Relaxed structures from a DFT study of Sr on Al's site in AlF3 (R-3c)

They can include metastable forms and reference structures, such as a clean host or a free molecule. Learned potentials proposed many of the starting structures, and made any amorphous part.

A periodic cell (Al15F48Sr, charge -1), relaxed in r2SCAN:
64
Lattice="-4.884 -8.4593 0 -9.768 0 0 -4.884 -2.8198 -8.323" pbc="T T T"
Sr -14.638 -2.82 -8.297
F -14.276 -9.896 -7.256
F -11.142 -8.166 -7.335
F -16.085 -8.075 -7.257
F -13.605 -7.418 -7.261
F -6.896 -5.572 -7.339
F -11.269 -3.193 -7.334
F -8.749 -7.204 -7.213
F -11.638 -5.743 -7.212
F -8.92 -3.973 -7.218
F -8.919 -9.591 -7.079
F -13.62 -4.402 -7.075
F -6.761 -2.938 -7.091
Al -14.654 -8.462 -6.25
Al -9.726 -8.376 -6.19
Al -12.163 -4.311 -6.188
Al -7.416 -4.237 -6.197
F -10.779 -9.563 -5.263
F -5.863 -4.56 -5.267
F -12.66 -2.799 -5.268
F -15.705 -9.479 -5.218
F -13.242 -8.863 -5.226
F -15.009 -7.039 -5.223
F -10.281 -7.007 -5.194
F -8.329 -5.399 -5.198
F -10.697 -4.512 -5.194
F -8.373 -8.648 -4.983
F -13.068 -5.342 -4.975
F -7.851 -2.927 -4.992
Al -9.768 -5.639 -4.156
Al -4.887 -5.642 -4.163
Al -7.326 -1.411 -4.166
Al -2.445 -1.412 -4.163
F -11.683 -8.352 -3.343
F -6.465 -5.947 -3.338
F -11.168 -2.627 -3.331
F -6.883 -8.49 -3.058
F -8.84 -6.767 -3.122
F -13.68 -6.722 -3.059
F -11.21 -5.882 -3.119
F -9.258 -4.27 -3.123
F -4.533 -4.243 -3.106
F -6.298 -2.42 -3.104
F -3.839 -1.804 -3.111
F -8.755 -1.722 -3.073
Al -12.131 -7.049 -2.132
Al -7.373 -6.986 -2.13
Al -9.807 -2.892 -2.13
Al -4.887 -2.822 -2.078
F -12.797 -8.353 -1.254
F -5.916 -6.923 -1.243
F -10.585 -1.661 -1.242
F -10.635 -7.317 -1.101
F -7.885 -5.55 -1.107
F -10.792 -4.059 -1.109
F -5.929 -3.869 -1.066
F -3.454 -3.205 -1.073
F -5.271 -1.393 -1.07
F -8.284 -8.098 -0.993
F -12.646 -5.709 -0.988
F -8.386 -3.12 -0.991
Al -7.324 -4.233 -0.001
Al -2.445 -4.229 -0.002
Al -4.89 -0.005 -0.001

A periodic cell (Al15F48Sr, charge +1, atomic moments summing to 1.9 μB), relaxed in r2SCAN with forces of up to 0.14 eV/Å left:
64
Lattice="-4.884 -8.4593 0 -9.768 0 0 -4.884 -2.8198 -8.323" pbc="T T T"
Al -7.346 -6.979 -8.321
Sr -9.815 -10.986 -7.732
F -17.395 -9.982 -7.634
F -11.041 -8.314 -7.387
F -11.204 -3.355 -7.355
F -14.313 -9.916 -7.308
F -16.052 -7.988 -7.292
F -13.535 -7.48 -7.266
F -7.018 -5.561 -7.273
F -8.791 -7.389 -7.228
F -11.578 -5.873 -7.16
F -13.536 -4.391 -7.217
F -9.008 -4.019 -7.226
F -7.005 -2.951 -7.139
Al -14.657 -8.475 -6.273
Al -12.151 -4.427 -6.197
Al -9.882 -8.167 -6.062
Al -7.513 -4.253 -6.129
F -8.465 -8.924 -5.358
F -15.74 -9.532 -5.295
F -10.808 -9.535 -5.305
F -5.894 -4.532 -5.298
F -12.674 -2.887 -5.306
F -13.257 -8.882 -5.22
F -15.03 -7.059 -5.226
F -13.116 -5.408 -5.054
F -8.393 -5.409 -5.136
F -10.72 -4.469 -5.141
F -10.379 -6.92 -5.05
F -7.913 -2.923 -4.956
Al -4.905 -5.656 -4.176
Al -12.228 -1.48 -4.23
Al -7.38 -1.409 -4.123
Al -9.797 -5.513 -4.028
F -7.041 -8.444 -3.292
F -6.436 -5.945 -3.279
F -11.758 -8.371 -3.227
F -11.168 -2.477 -3.19
F -3.881 -1.806 -3.204
F -13.687 -6.717 -3.055
F -8.877 -6.704 -3.08
F -11.255 -5.791 -3.065
F -4.51 -4.242 -3.149
F -6.315 -2.443 -3.148
F -9.283 -4.157 -3.037
F -8.75 -1.614 -2.981
Al -7.376 -7.061 -2.18
Al -12.169 -6.978 -2.127
Al -4.895 -2.826 -2.119
Al -9.773 -2.741 -2.031
F -5.883 -7.316 -1.326
F -8.307 -8.163 -1.07
F -10.689 -7.336 -1.136
F -7.746 -5.652 -1.081
F -12.655 -5.57 -1.052
F -5.897 -3.898 -1.073
F -5.316 -1.389 -1.136
F -12.96 -8.138 -1.013
F -10.8 -3.83 -1.03
F -8.335 -3.135 -0.978
F -3.488 -3.138 -1.046
F -10.363 -1.414 -1.031
Al -9.767 -8.473 -0.078
Al -7.304 -4.265 -0.042

A periodic cell (Al15F48Sr, charge +3, atomic moments summing to 1.9 μB), relaxed in r2SCAN with forces of up to 0.29 eV/Å left:
64
Lattice="-4.884 -8.4593 0 -9.768 0 0 -4.884 -2.8198 -8.323" pbc="T T T"
Sr -9.551 -10.586 -7.788
F -11.469 -3.178 -7.459
F -6.595 -3.33 -7.398
F -16.647 -10.043 -7.323
F -14.255 -9.925 -7.315
F -11.202 -8.15 -7.271
F -8.873 -7.667 -7.339
F -13.678 -7.414 -7.266
F -16.192 -8.224 -7.243
F -7.134 -5.813 -7.201
F -11.728 -5.65 -7.207
F -8.973 -3.956 -7.245
F -13.751 -4.248 -7.015
Al -14.606 -8.522 -6.195
Al -7.472 -4.327 -6.24
Al -9.931 -8.131 -5.992
Al -12.295 -4.411 -6.04
F -10.742 -9.599 -5.399
F -8.457 -8.842 -5.286
F -5.903 -4.64 -5.29
F -15.66 -9.559 -5.162
F -13.164 -8.841 -5.248
F -15.104 -7.112 -5.204
F -10.779 -4.384 -5.154
F -7.766 -2.867 -5.222
F -12.7 -2.835 -5.237
F -10.42 -6.808 -5.106
F -8.425 -5.321 -5.132
F -13.149 -5.507 -5.01
Al -7.337 -1.455 -4.186
Al -4.932 -5.715 -4.149
Al -2.473 -1.41 -4.144
Al -9.836 -5.455 -4.045
F -11.656 -8.408 -3.345
F -7.039 -8.359 -3.258
F -6.472 -5.869 -3.244
F -6.331 -2.492 -3.176
F -13.722 -6.808 -3.059
F -8.929 -6.671 -3.098
F -11.299 -5.801 -3.077
F -4.527 -4.289 -3.138
F -3.91 -1.783 -3.15
F -8.746 -1.683 -3.096
F -9.326 -4.134 -3.028
F -11.223 -2.407 -3.048
Al -12.15 -7.096 -2.22
Al -7.445 -6.973 -2.19
Al -4.94 -2.853 -2.121
Al -9.768 -2.728 -2.037
F -5.875 -7.141 -1.377
F -12.957 -8.348 -1.205
F -10.675 -7.43 -1.181
F -8.2 -8.149 -1.072
F -7.83 -5.606 -1.061
F -3.541 -3.235 -1.066
F -5.31 -1.41 -1.075
F -12.648 -5.784 -1
F -5.958 -3.88 -1.036
F -10.134 -1.201 -1.049
F -10.824 -3.779 -0.95
F -8.381 -3.063 -0.949
Al -9.628 -8.473 -0.135
Al -2.546 -4.268 -0.074
Al -7.385 -4.215 -0.011

A periodic cell (Al15F48Sr, atomic moments summing to 0.9 μB), relaxed in r2SCAN with forces of up to 0.26 eV/Å left:
64
Lattice="-4.884 -8.4593 0 -9.768 0 0 -4.884 -2.8198 -8.323" pbc="T T T"
F -11.131 -8.175 -7.352
F -6.885 -5.557 -7.353
F -14.272 -9.894 -7.253
F -16.078 -8.067 -7.254
F -13.595 -7.419 -7.255
F -11.269 -3.191 -7.345
F -8.74 -7.221 -7.208
F -11.65 -5.732 -7.214
F -8.899 -3.962 -7.22
F -6.752 -2.929 -7.065
F -8.92 -9.613 -7.044
F -13.632 -4.383 -7.041
Al -14.65 -8.46 -6.244
Al -9.743 -8.356 -6.185
Al -12.125 -4.299 -6.185
Al -7.421 -4.261 -6.189
F -10.78 -9.544 -5.255
F -5.867 -4.564 -5.267
F -12.643 -2.802 -5.264
F -15.7 -9.481 -5.21
F -13.238 -8.858 -5.211
F -15.009 -7.036 -5.212
F -10.304 -6.998 -5.195
F -8.322 -5.423 -5.2
F -10.673 -4.495 -5.193
F -8.366 -8.652 -5.01
F -13.07 -5.344 -5.007
F -7.849 -2.922 -5.014
Al -14.65 -5.639 -4.164
Al -9.766 -5.64 -4.162
Al -12.207 -1.41 -4.162
Al -7.324 -1.41 -4.162
F -11.684 -8.358 -3.308
F -6.464 -5.934 -3.322
F -11.165 -2.628 -3.315
F -6.888 -8.478 -3.061
F -8.86 -6.786 -3.131
F -13.664 -6.715 -3.06
F -11.211 -5.858 -3.125
F -9.228 -4.283 -3.13
F -4.522 -4.243 -3.114
F -6.294 -2.422 -3.113
F -3.831 -1.799 -3.115
F -8.751 -1.735 -3.069
Al -12.112 -7.019 -2.135
Al -7.406 -6.979 -2.142
Al -9.788 -2.925 -2.14
Al -4.882 -2.82 -2.082
F -12.783 -8.347 -1.255
F -5.897 -6.889 -1.29
F -10.61 -1.669 -1.278
F -10.632 -7.319 -1.106
F -7.881 -5.548 -1.112
F -10.792 -4.06 -1.118
F -5.935 -3.861 -1.07
F -3.454 -3.213 -1.072
F -5.258 -1.385 -1.073
F -8.26 -8.089 -0.98
F -12.647 -5.722 -0.973
F -8.399 -3.106 -0.974
Sr -4.884 -8.456 -0.002
Al -12.207 -4.23 -0.001
Al -7.324 -4.23 -0.001
Al -4.881 0 -0.001

A periodic cell (Al15F48Sr, charge +2, atomic moments summing to 2.8 μB), relaxed in r2SCAN with forces of up to 0.18 eV/Å left:
64
Lattice="-4.884 -8.4593 0 -9.768 0 0 -4.884 -2.8198 -8.323" pbc="T T T"
Al -7.363 -6.967 -8.307
F -17.116 -10.179 -7.677
Sr -9.741 -10.749 -7.573
F -11.05 -8.298 -7.372
F -14.294 -9.906 -7.346
F -16.062 -7.998 -7.302
F -13.551 -7.476 -7.275
F -7.038 -5.582 -7.25
F -11.21 -3.297 -7.346
F -8.818 -7.386 -7.232
F -11.626 -5.835 -7.183
F -13.571 -4.279 -7.225
F -9.023 -3.994 -7.22
F -6.882 -3.024 -7.191
Al -14.667 -8.481 -6.274
Al -12.226 -4.465 -6.17
Al -7.499 -4.24 -6.144
Al -9.909 -8.115 -6.038
F -8.507 -9 -5.464
F -15.769 -9.573 -5.339
F -10.835 -9.499 -5.295
F -12.711 -2.914 -5.302
F -13.282 -8.874 -5.21
F -15.062 -7.091 -5.193
F -5.921 -4.572 -5.247
F -10.764 -4.449 -5.156
F -13.151 -5.467 -5.065
F -8.409 -5.375 -5.135
F -10.404 -6.877 -5.019
F -7.904 -2.887 -4.994
Al -12.259 -1.494 -4.261
Al -4.916 -5.678 -4.159
Al -7.389 -1.398 -4.127
Al -9.807 -5.46 -4.035
F -7.13 -8.413 -3.411
F -11.762 -8.357 -3.221
F -6.373 -5.989 -3.157
F -4.51 -4.252 -3.151
F -11.176 -2.408 -3.163
F -3.902 -1.81 -3.221
F -8.879 -6.639 -3.063
F -9.299 -4.098 -3.053
F -6.34 -2.438 -3.142
F -13.669 -6.713 -3.009
F -11.259 -5.728 -3.044
F -8.759 -1.567 -2.957
Al -7.39 -7.109 -2.211
Al -12.124 -6.962 -2.14
Al -4.911 -2.833 -2.128
Al -9.776 -2.703 -2.049
F -5.808 -7.68 -1.441
F -10.633 -7.368 -1.189
F -8.248 -8.22 -1.109
F -5.922 -3.897 -1.077
F -3.504 -3.171 -1.062
F -5.312 -1.397 -1.119
F -12.94 -8.179 -0.993
F -7.646 -5.754 -1.028
F -12.626 -5.64 -0.966
F -10.811 -3.715 -1.001
F -8.37 -3.136 -0.981
F -10.408 -1.277 -0.978
Al -9.68 -8.476 -0.111
Al -7.322 -4.27 -0.051

A periodic cell (Al15F48Sr, charge -1), relaxed in HSE06 with forces of up to 0.12 eV/Å left:
64
Lattice="-4.884 -8.4593 0 -9.768 0 0 -4.884 -2.8198 -8.323" pbc="T T T"
Sr -4.879 -2.816 -8.302
F -14.289 -9.896 -7.255
F -11.137 -8.16 -7.34
F -16.078 -8.064 -7.257
F -13.598 -7.43 -7.26
F -6.905 -5.569 -7.342
F -11.27 -3.202 -7.343
F -8.744 -7.216 -7.217
F -11.65 -5.745 -7.213
F -8.918 -3.965 -7.216
F -8.94 -9.599 -7.08
F -13.615 -4.38 -7.075
F -6.747 -2.952 -7.088
Al -14.654 -8.462 -6.249
Al -9.726 -8.38 -6.192
Al -12.164 -4.311 -6.19
Al -7.416 -4.235 -6.196
F -10.791 -9.559 -5.272
F -5.865 -4.573 -5.271
F -12.648 -2.795 -5.272
F -15.712 -9.467 -5.217
F -13.249 -8.875 -5.224
F -14.991 -7.039 -5.222
F -10.272 -7.009 -5.196
F -8.331 -5.391 -5.196
F -10.702 -4.52 -5.195
F -8.378 -8.659 -4.984
F -13.078 -5.333 -4.98
F -7.843 -2.926 -4.99
Al -9.768 -5.641 -4.157
Al -4.886 -5.642 -4.162
Al -7.326 -1.411 -4.165
Al -2.445 -1.412 -4.162
F -11.693 -8.355 -3.341
F -6.455 -5.955 -3.335
F -11.163 -2.618 -3.333
F -6.894 -8.493 -3.054
F -8.833 -6.761 -3.121
F -13.675 -6.711 -3.055
F -11.206 -5.891 -3.122
F -9.267 -4.27 -3.122
F -4.548 -4.243 -3.106
F -6.29 -2.408 -3.105
F -3.832 -1.816 -3.111
F -8.743 -1.726 -3.061
Al -12.129 -7.049 -2.132
Al -7.37 -6.986 -2.127
Al -9.807 -2.892 -2.13
Al -4.887 -2.822 -2.078
F -12.81 -8.335 -1.253
F -5.92 -6.94 -1.242
F -10.568 -1.659 -1.243
F -10.635 -7.326 -1.104
F -7.877 -5.547 -1.106
F -10.796 -4.049 -1.105
F -5.937 -3.858 -1.067
F -3.461 -3.215 -1.072
F -5.258 -1.392 -1.07
F -8.283 -8.088 -0.984
F -12.634 -5.71 -0.985
F -8.393 -3.127 -0.986
Al -7.325 -4.234 -0.001
Al -2.444 -4.229 -0.002
Al -4.89 -0.005 0

A periodic cell (Al15F48Sr, net moment 1 μB), relaxed in HSE06 with forces of up to 0.28 eV/Å left:
64
Lattice="-4.884 -8.4593 0 -9.768 0 0 -4.884 -2.8198 -8.323" pbc="T T T"
Al -14.632 -11.258 -8.305
Al -17.083 -7.072 -8.316
Al -12.19 -7.04 -8.271
F -6.873 -5.565 -7.389
F -11.189 -8.186 -7.345
F -8.761 -7.282 -7.276
F -11.228 -3.177 -7.306
F -14.272 -9.873 -7.229
F -16.082 -8.066 -7.216
F -13.602 -7.404 -7.234
F -11.67 -5.716 -7.182
F -8.866 -3.936 -7.218
F -9.076 -9.721 -7.14
F -6.661 -2.97 -7.068
F -13.611 -4.216 -7.045
Al -9.771 -8.432 -6.267
Al -14.642 -8.452 -6.217
Al -12.155 -4.269 -6.179
Al -7.384 -4.234 -6.189
F -10.782 -9.566 -5.256
F -10.294 -7.035 -5.259
F -5.859 -4.592 -5.265
F -15.697 -9.469 -5.15
F -13.251 -8.884 -5.181
F -14.986 -7.045 -5.179
F -8.325 -5.425 -5.247
F -10.692 -4.498 -5.169
F -12.567 -2.768 -5.166
F -8.386 -8.609 -5.098
F -13.08 -5.304 -4.987
F -7.829 -2.93 -4.981
Al -7.409 -9.733 -4.213
Al -9.766 -5.704 -4.226
Al -7.3 -1.419 -4.163
Al -4.871 -5.629 -4.144
F -11.694 -8.37 -3.32
F -6.458 -5.915 -3.319
F -8.835 -6.786 -3.154
F -9.206 -4.328 -3.17
F -11.194 -2.615 -3.206
F -6.908 -8.439 -3.07
F -11.181 -5.902 -3.145
F -4.535 -4.218 -3.095
F -6.285 -2.404 -3.078
F -3.825 -1.759 -3.111
F -13.661 -6.699 -3.029
F -8.75 -1.788 -3.014
Al -12.094 -7.05 -2.125
Al -7.394 -6.903 -2.12
Al -9.624 -3.062 -2.097
Al -4.872 -2.807 -2.058
F -10.804 -1.767 -1.573
F -12.763 -8.32 -1.204
F -5.954 -6.861 -1.212
F -10.592 -7.309 -1.106
F -7.92 -5.452 -1.129
F -10.695 -4.071 -1.074
F -3.412 -3.219 -1.093
F -5.216 -1.375 -1.052
F -8.242 -8.039 -0.966
F -12.579 -5.701 -0.993
F -5.935 -3.825 -1.029
F -8.381 -3.024 -0.883
Sr -9.823 -0.115 -0.168

A periodic cell (Al15F48Sr, charge +1, net moment 2 μB), relaxed in HSE06:
64
Lattice="-4.884 -8.4593 0 -9.768 0 0 -4.884 -2.8198 -8.323" pbc="T T T"
F -17.436 -9.803 -7.578
Sr -9.702 -10.985 -7.52
F -10.948 -8.361 -7.446
F -11.273 -3.391 -7.394
F -14.332 -9.943 -7.278
F -15.986 -7.915 -7.347
F -13.488 -7.549 -7.296
F -6.994 -5.528 -7.263
F -8.761 -7.32 -7.2
F -11.576 -5.94 -7.166
F -13.562 -4.479 -7.237
F -8.997 -4.032 -7.202
F -6.922 -2.939 -7.115
Al -14.658 -8.476 -6.289
Al -12.144 -4.464 -6.25
Al -9.873 -8.137 -6.09
Al -7.531 -4.211 -6.145
F -8.501 -8.97 -5.412
F -12.697 -2.908 -5.352
F -15.784 -9.506 -5.331
F -10.841 -9.477 -5.303
F -13.293 -8.865 -5.189
F -15.015 -7.054 -5.24
F -5.928 -4.552 -5.237
F -10.739 -4.486 -5.151
F -13.113 -5.396 -5.052
F -8.378 -5.376 -5.109
F -10.358 -6.921 -5.045
F -7.927 -2.877 -4.955
Al -12.255 -1.513 -4.285
Al -14.663 -5.667 -4.17
Al -12.26 -9.832 -4.122
Al -9.796 -5.511 -4.04
F -7.137 -8.474 -3.352
F -11.773 -8.363 -3.189
F -6.358 -6.072 -3.178
F -11.144 -2.442 -3.231
F -6.322 -2.426 -3.16
F -3.883 -1.85 -3.243
F -8.869 -6.678 -3.059
F -11.225 -5.805 -3.055
F -4.534 -4.252 -3.136
F -9.295 -4.147 -3.051
F -13.665 -6.697 -3.045
F -8.749 -1.578 -2.947
Al -7.407 -7.159 -2.18
Al -12.164 -6.957 -2.081
Al -4.904 -2.821 -2.13
Al -9.758 -2.727 -2.093
F -5.837 -7.756 -1.397
F -5.319 -1.394 -1.153
F -10.696 -7.353 -1.098
F -7.61 -5.76 -1.052
F -12.595 -5.469 -1.091
F -5.916 -3.891 -1.099
F -10.51 -1.241 -1.053
F -8.33 -8.191 -1.046
F -13.03 -7.999 -0.95
F -10.807 -3.645 -1.025
F -8.359 -3.171 -1
F -3.508 -3.098 -1.041
Al -7.293 -4.294 -0.071
Al -2.457 -4.1 0.001
Al -4.926 -0.066 -0.018

A periodic cell (Al15F48Sr, charge +3, net moment 2 μB), relaxed in HSE06 with forces of up to 0.17 eV/Å left:
64
Lattice="-4.884 -8.4593 0 -9.768 0 0 -4.884 -2.8198 -8.323" pbc="T T T"
Sr -9.726 -10.59 -7.763
F -14.309 -9.917 -7.359
F -6.635 -3.38 -7.368
F -11.438 -3.11 -7.441
F -16.871 -10.311 -7.348
F -16.026 -8.069 -7.312
F -11.166 -8.142 -7.322
F -8.812 -7.798 -7.337
F -13.606 -7.381 -7.223
F -7.234 -5.8 -7.192
F -11.717 -5.618 -7.221
F -9.024 -3.922 -7.174
F -13.681 -4.081 -7.031
Al -14.653 -8.482 -6.247
Al -7.47 -4.342 -6.208
Al -9.905 -8.132 -6.016
Al -12.355 -4.441 -6.016
F -10.755 -9.587 -5.448
F -13.218 -8.904 -5.287
F -15.732 -9.54 -5.233
F -8.486 -8.84 -5.212
F -5.958 -4.735 -5.211
F -10.812 -4.391 -5.165
F -7.741 -2.904 -5.176
F -15.101 -7.144 -5.121
F -10.442 -6.82 -5.137
F -8.448 -5.334 -5.092
F -12.682 -2.866 -5.144
F -13.134 -5.588 -5.039
Al -14.648 -5.723 -4.167
Al -7.321 -1.463 -4.23
Al -7.349 -9.849 -4.134
Al -9.889 -5.459 -4.071
F -11.706 -8.411 -3.359
F -7.039 -8.311 -3.226
F -4.503 -4.282 -3.182
F -6.246 -2.43 -3.199
F -8.988 -6.706 -3.12
F -6.417 -5.858 -3.076
F -11.309 -5.826 -3.071
F -8.69 -1.758 -3.149
F -3.836 -1.775 -3.067
F -13.711 -6.784 -3.039
F -9.349 -4.177 -3.021
F -11.155 -2.315 -3.046
Al -12.165 -7.124 -2.206
Al -7.581 -6.977 -2.172
Al -4.902 -2.875 -2.113
Al -9.718 -2.733 -2.075
F -5.87 -6.864 -1.51
F -9.947 -0.956 -1.269
F -13.082 -8.412 -1.2
F -10.684 -7.531 -1.188
F -6.007 -3.886 -1.099
F -3.548 -3.364 -1.05
F -8.113 -8.169 -1.018
F -12.566 -5.84 -0.971
F -7.912 -5.607 -1.05
F -10.818 -3.64 -0.973
F -5.243 -1.451 -1.022
F -8.385 -3.031 -0.943
Al -9.564 -8.489 -0.135
Al -12.213 -4.298 -0.038
Al -7.382 -4.179 -0.003

A periodic cell (Al15F48Sr, net moment 1 μB), relaxed in HSE06:
64
Lattice="-4.884 -8.4593 0 -9.768 0 0 -4.884 -2.8198 -8.323" pbc="T T T"
F -11.122 -8.172 -7.361
F -6.899 -5.553 -7.354
F -11.274 -3.201 -7.357
F -14.289 -9.895 -7.253
F -16.072 -8.054 -7.253
F -13.586 -7.432 -7.254
F -8.739 -7.237 -7.214
F -11.662 -5.733 -7.215
F -8.898 -3.951 -7.216
F -8.956 -9.63 -7.055
F -13.631 -4.357 -7.057
F -6.729 -2.936 -7.072
Al -14.649 -8.46 -6.243
Al -9.744 -8.361 -6.184
Al -12.132 -4.297 -6.19
Al -7.421 -4.255 -6.188
F -10.793 -9.541 -5.265
F -5.869 -4.576 -5.27
F -12.632 -2.798 -5.272
F -15.707 -9.467 -5.21
F -13.246 -8.87 -5.211
F -14.992 -7.036 -5.211
F -10.294 -6.998 -5.198
F -8.324 -5.411 -5.196
F -10.682 -4.503 -5.198
F -8.372 -8.663 -5.01
F -13.079 -5.334 -5.014
F -7.841 -2.922 -5.011
Al -14.645 -5.639 -4.165
Al -9.769 -5.638 -4.164
Al -12.207 -1.412 -4.164
Al -7.325 -1.41 -4.162
F -11.695 -8.359 -3.308
F -6.448 -5.947 -3.31
F -11.157 -2.615 -3.313
F -6.9 -8.482 -3.056
F -8.853 -6.775 -3.131
F -13.665 -6.702 -3.052
F -11.21 -5.867 -3.128
F -9.241 -4.281 -3.126
F -4.538 -4.243 -3.115
F -6.285 -2.409 -3.114
F -3.824 -1.812 -3.116
F -8.739 -1.736 -3.057
Al -12.113 -7.023 -2.134
Al -7.407 -6.985 -2.14
Al -9.787 -2.916 -2.139
Al -4.881 -2.819 -2.083
F -12.809 -8.337 -1.25
F -5.894 -6.925 -1.287
F -10.572 -1.649 -1.26
F -10.633 -7.328 -1.111
F -7.867 -5.552 -1.111
F -10.793 -4.039 -1.109
F -5.942 -3.85 -1.072
F -3.459 -3.223 -1.071
F -5.242 -1.384 -1.073
F -8.256 -8.079 -0.969
F -12.632 -5.723 -0.969
F -8.405 -3.116 -0.971
Sr -4.884 -8.457 0
Al -7.323 -4.23 -0.002
Al -2.44 -4.228 0
Al -4.883 0 -0.001

A periodic cell (Al15F48Sr, net moment 1 μB), relaxed in DD-RSH-CAM with forces of up to 0.19 eV/Å left:
64
Lattice="-4.884 -8.4593 0 -9.768 0 0 -4.884 -2.8198 -8.323" pbc="T T T"
Al -14.658 -11.272 -8.307
Al -12.235 -7.057 -8.313
Al -7.342 -7.018 -8.303
F -11.063 -8.036 -7.375
F -6.996 -5.524 -7.421
F -11.254 -3.319 -7.407
F -14.525 -9.862 -7.283
F -16.007 -7.905 -7.274
F -13.529 -7.591 -7.242
F -8.659 -7.32 -7.173
F -11.842 -5.745 -7.163
F -8.775 -3.734 -7.2
F -6.424 -3.043 -7.172
F -9.122 -9.658 -7
F -13.644 -4.202 -6.974
Al -7.286 -4.166 -6.273
Al -14.681 -8.445 -6.234
Al -9.754 -8.353 -6.172
Al -12.196 -4.298 -6.146
F -8.296 -5.249 -5.28
F -5.872 -4.666 -5.293
F -10.702 -4.528 -5.256
F -12.515 -2.765 -5.273
F -15.828 -9.297 -5.217
F -10.922 -9.314 -5.202
F -13.377 -9.008 -5.184
F -14.827 -7.024 -5.198
F -10.176 -6.931 -5.224
F -7.643 -2.881 -5.049
F -8.49 -8.736 -4.942
F -13.097 -5.235 -4.889
Al -9.666 -5.548 -4.264
Al -12.235 -9.858 -4.162
Al -7.352 -9.849 -4.155
Al -4.913 -5.617 -4.165
F -11.082 -2.493 -3.354
F -6.407 -6.062 -3.349
F -11.992 -8.303 -3.184
F -8.794 -6.627 -3.18
F -11.103 -5.825 -3.206
F -9.302 -4.211 -3.184
F -4.724 -4.247 -3.086
F -6.204 -2.215 -3.105
F -3.75 -1.968 -3.099
F -7.05 -8.499 -3.019
F -8.653 -1.813 -2.994
F -13.652 -6.604 -2.937
Al -12.057 -6.822 -2.266
Al -7.404 -6.966 -2.15
Al -9.852 -2.916 -2.132
Al -4.896 -2.815 -2.074
F -6.007 -7.078 -1.239
F -7.758 -5.508 -1.159
F -10.944 -4.013 -1.207
F -10.454 -1.642 -1.228
F -10.952 -7.541 -1.123
F -6.063 -3.663 -1.059
F -3.571 -3.396 -1.064
F -8.462 -7.875 -1.01
F -5.029 -1.389 -1.037
F -7.449 -1.191 -1.047
F -12.576 -5.803 -0.939
F -8.564 -3.283 -0.929
Sr -14.358 -8.389 -0.19

A periodic cell (Al15F48Sr, charge -1), relaxed in DD-RSH-CAM with forces of up to 0.33 eV/Å left:
64
Lattice="-4.884 -8.4593 0 -9.768 0 0 -4.884 -2.8198 -8.323" pbc="T T T"
Sr -9.773 -11.269 -8.315
F -11.068 -8.086 -7.373
F -7.005 -5.545 -7.374
F -11.24 -3.3 -7.377
F -14.432 -9.894 -7.258
F -16.007 -7.942 -7.258
F -13.53 -7.552 -7.263
F -8.675 -7.297 -7.181
F -11.755 -5.765 -7.177
F -8.884 -3.864 -7.179
F -9.014 -9.618 -7.041
F -13.592 -4.308 -7.035
F -6.698 -3.004 -7.046
Al -14.654 -8.462 -6.247
Al -9.732 -8.381 -6.181
Al -12.158 -4.306 -6.178
Al -7.415 -4.24 -6.182
F -10.863 -9.472 -5.288
F -5.905 -4.677 -5.288
F -12.536 -2.777 -5.29
F -15.786 -9.34 -5.219
F -13.323 -9.003 -5.224
F -14.846 -7.038 -5.224
F -10.204 -7.006 -5.195
F -8.368 -5.337 -5.195
F -10.73 -4.582 -5.195
F -7.737 -2.952 -4.951
F -8.455 -8.743 -4.949
F -13.112 -5.226 -4.944
Al -9.767 -5.642 -4.159
Al -4.887 -5.642 -4.161
Al -7.326 -1.411 -4.164
Al -2.444 -1.413 -4.162
F -11.799 -8.33 -3.377
F -6.425 -6.06 -3.375
F -11.085 -2.538 -3.372
F -8.804 -6.702 -3.123
F -11.168 -5.947 -3.125
F -9.333 -4.277 -3.124
F -4.693 -4.244 -3.102
F -6.215 -2.28 -3.103
F -3.755 -1.945 -3.107
F -7.006 -8.511 -3.036
F -13.634 -6.604 -3.039
F -8.67 -1.814 -3.041
Al -12.129 -7.042 -2.144
Al -7.374 -6.987 -2.139
Al -9.802 -2.897 -2.142
Al -4.886 -2.822 -2.078
F -12.856 -8.279 -1.291
F -5.943 -7.003 -1.283
F -10.504 -1.648 -1.286
F -10.666 -7.425 -1.141
F -7.776 -5.526 -1.143
F -10.864 -3.973 -1.14
F -6.007 -3.733 -1.062
F -3.531 -3.338 -1.067
F -5.113 -1.392 -1.066
F -12.532 -5.734 -0.951
F -8.466 -3.2 -0.95
F -8.309 -7.988 -0.948
Al -7.325 -4.234 -0.001
Al -2.444 -4.23 -0.001
Al -4.888 -0.004 0
